[r2SCAN+D4] 3R-ZrCl2 (R3m): volume = 22 Å³/atom [observed: volume = 21.33 Å³/atom (diffraction)]
[vdW-DF-cx] TeSe2 (P-3m1): density = 6.02 g/cm³, energy above competing phases = -17 meV/atom, states at Fermi level = 0.01 per eV per atom
[r2SCAN] ZnPt2Co2 (I4/mmm): largest atomic moment = 2.13 μB, magnetisation = 0.00 T, size of the spin polarisation at Fermi level = 0.0 %, lead of parallel spins over the best other order = -7 meV per magnetic atom
[LDA] MgNi2GaH (P4/mmm): density = 6.86 g/cm³, states at Fermi level = 0.29 per eV per atom
[r2SCAN] Co2H3 (C2/m): magnetic moment = 0.0 μB/atom
[r2SCAN+rVV10] cubic PbCsCl3: volume = 36 Å³/atom [observed: volume = 35.22 Å³/atom (diffraction)]
[r2SCAN+rVV10] BiMgRb (P4/nmm): density = 5.02 g/cm³, cohesive energy = 2.35 eV/atom
[r2SCAN+rVV10] AlLi3S3 (C2/m): density = 1.93 g/cm³, energy above competing phases = 47 meV/atom, cohesive energy = 3.99 eV/atom
[HSE06] Ta2LaLiO7 (I-4m2): magnetic moment = 0.0 μB/atom
[HSE06] MgTl2O4 (P4_122): volume = 13 Å³/atom
[r2SCAN] Pt2CaSi2 (I4/mmm): density = 9.27 g/cm³, energy above competing phases = 52 meV/atom, cohesive energy = 5.52 eV/atom, states at Fermi level = 0.47 per eV per atom
[HSE06] Ba3Ag3Bi2Sb (P-6m2): magnetic moment = 0.0 μB/atom